crystal	space group	system	theory	remark	result	experiment
Cr3Si	Fm-3m	-1.6% uniaxial strain along [001]	DFT-PBEsol	-	density of states within about 0.2 eV of the Fermi level 0.860 states/eV per atom; mean Fermi velocity 2.958 10⁵ m/s; spin polarisation near the Fermi level -2.09 %; largest spin moment on one atom 0.557 μB; energy relative to the unstrained cell 1.570 meV/atom; uniaxial stress, positive in tension -2.389 GPa	-
tetragonal RhAu2Zn3	P4/mmm	-	HISS	-	volume 14.9 Å³/atom	-
tetragonal Cu3BS4	I-42m	-	DFT-r2SCAN	-	density 4.365 g/cm³; mean distance to the nearest neighbour 2.054 Å; lattice constant a 5.016 Å; lattice constant c 9.967 Å; mean distance from the B site to its 4 nearest neighbours 1.932 Å	-
trigonal Hf4Al2CB	P-3m1	-	DFT-r2SCAN	-	density 9.548 g/cm³; mean distance to the nearest neighbour 2.476 Å; lattice constant a 3.309 Å; lattice constant c 14.51 Å; mean distance from the B site to its 6 nearest neighbours 2.313 Å	-
orthorhombic ordered Mg0.5Cd1.5InBi	Fmmm	-	DFT-HSE06	-	volume 26.1 Å³/atom	-
tetragonal NbTi2InB	P4/mmm	in the unit cell of HfTi2InB	DFT-r2SCAN	-	phonon-limited resistivity at 300 K 82.6 μΩ cm	-
orthorhombic BaEuIr2Ge6	Amm2	-	DFT-r2SCAN	-	bulk modulus 95 GPa	-
trigonal ordered Cd0.5Hg0.5BeTe2	P3m1	-	PET-OMat-S (machine-learned potential)	-	lowest optical phonon at the zone centre (negative if imaginary) 19.77 cm⁻¹	-
monoclinic BaSr2Tl3S3Cl3	Cm	-	PET-OMat-S (machine-learned potential)	doubtful: it includes the strain energy of another functional's geometry	energy of formation -1.66 eV/atom	-
SrCdO2	R-3m	-	DFT-PBEsol	-	lowest optical phonon at the zone centre (negative if imaginary) 97.52 cm⁻¹; mean electronic relative permittivity 4.906; long-wavelength refractive index (mean over directions) 2.215; birefringence (extraordinary less ordinary index) -0.078	-
cubic GaN	-	shear strain of +4.5% between the [110] and [001] directions	DFT-r2SCAN	without LO-TO splitting	top optical phonon 560 cm-1	unstrained GaN (F-43m): highest zone-centre phonon = 552 cm⁻¹
monoclinic NiAl7	C2/m	-	HISS+SOC	-	density of states within about 0.2 eV of the Fermi level 0.277 states/eV per atom	-
cubic HfVF6	Fm-3m	-	MACE-MPA-0 (machine-learned potential)	-	volume 17.3 Å³/atom	volume = 16.25 Å³/atom (diffraction)
tetragonal ordered MgS0.25Se0.5Te0.25	P-4m2	-	EV93	-	mean electron mass 0.25 m_e	-
monoclinic ZrTi2O6	Cm	P = 5 GPa	DFT-PBEsol	-	lowest optical phonon at the zone centre (negative if imaginary) 117.5 cm⁻¹; mean electronic relative permittivity 5.947; long-wavelength refractive index (mean over directions) 2.439	-
trigonal Be3Hg5S6Se2	P3m1	-	HISS	-	mean electron mass 0.15 m_e	-
rhombohedral MgI2	R-3m	-	PBEsol+D3(BJ)	-	volume 31.4 Å³/atom	MgI2 (P-3m1): volume = 34.18 Å³/atom (150 K, diffraction)
AgZn2GaSe4	I-42m	+1.2% uniaxial strain along [110]	DFT-HSE06	-	lowest optical phonon at the zone centre (negative if imaginary) 48.86 cm⁻¹	-
tetragonal AgAlSiSe4	I-4	+1% strain applied along the [001] axis	DFT-r2SCAN	-	static permittivity 8.5	-
tetragonal ordered Mg0.6Zn0.4Se	I-4m2	+3% strain applied along the [110] axis	DFT-r2SCAN	-	energy relative to the unstrained cell 2.575 meV/atom; uniaxial stress, positive in tension 1.160 GPa	-
orthorhombic Ga5Sb3Te3	Pmm2	-	DFT-r2SCAN	-	lattice constant a 4.282 Å; lattice constant b 12.84 Å; lattice constant c 6.115 Å; density 5.415 g/cm³; mean distance to the nearest neighbour 2.624 Å; mean distance from Ga to its 4 nearest neighbours 2.651 Å	-
cubic CrIr3	Pm-3m	biaxially strained by +1.5% in the (110) plane	PET-OMat-S (machine-learned potential)	-	energy relative to the unstrained cell 12.96 meV/atom; mean in-plane stress, positive in tension 9.629 GPa	-
orthorhombic CaLaPd	Cmcm	-	BEEF-vdW	-	energy of formation -0.54 eV/atom	-
cubic MgHfF6	Fm-3m	-	PET-MAD-S 1.6 (machine-learned potential)	without LO-TO splitting	top optical phonon 651 cm-1	-